Simulation summary

We ran rMS-RPBEl on TiVS2Se2 (space group P-3m1) (on the lattice of HfVS2Se2) and found that its calculated Eg is 0.00 eV.

As measured, SnPbS2 (Pnma) has an optical gap of 1.05 eV. When SnPbS2 (space group Amm2, no. 38) is calculated with RS-DDH, the calculated Eg is 0.90 eV.

We ran HSE on TiSiO4 (space group P21) and found that its calculated Eg is 5.44 eV.

As measured, CeBr3 (P63/m) has an optical gap of 3.6 eV (film, lowest absorption peak). When CeBr3 (space group P63/m, no. 176) is calculated with Hartree-Fock, the calculated Eg is 10.94 eV.

We ran r2SCAN+D3(BJ) on SeOCl2 (space group Pca21) and found that its calculated Eg is 3.36 eV.

When ZrSeTe (space group C2/m, no. 12) (-0.8% uniaxial strain along [010]) is calculated with vdW-DF-cx, the calculated Eg is 0.00 eV.

We ran B3LYP on Nb3TaCs4N8 (space group P-4, no. 81) and found that its calculated Eg is 3.13 eV.

We ran GGA-PBEsol on GaAlPAs (space group P3m1) (-1.5% biaxial strain in the (0001) plane) and found that its calculated Eg is 0.99 eV.

We ran HSE on ordered Mg0.5Hg0.5S (space group P21/m, no. 11) and found that its calculated Eg is 2.22 eV.

Experiment gives SnS2 (P63mc) a band gap of 2.22 eV (4-layer polytype, optical absorption). When 4H-SnS2 is calculated with HSE, the calculated Eg is 2.16 eV.

We ran mBEEF on Zn4Au5Ge (space group P4/mmm, no. 123) and found that its calculated Eg is 0.00 eV.

We ran DFT-LDA on SnCdPb2Te4 (space group P4mm, no. 99) (P4mm order with 29% unlike pairs) and found that its calculated Eg is 0.00 eV.